Calculated properties

We ran r2SCAN+rVV10 on SrInBi₂ (space group P4/nmm, No. 129) and found that its volume is 31.8 Å3/atom. We ran r2SCAN+rVV10 on Al(SO4)F (space group P-1) and found that its volume is 10.6 Å3/atom. We ran r2SCAN on PrIr₂Ga₂ (space group P4/nmm, No. 129) and found that its volume is 18.7 Å3/atom. In experiments on Sr2CaWO6 (P21/c), the volume is 13.84 Å³/atom (293 K, diffraction). When monoclinic Sr₂CaWO₆ is calculated with r2SCAN, the volume is 13.9 Å3/atom.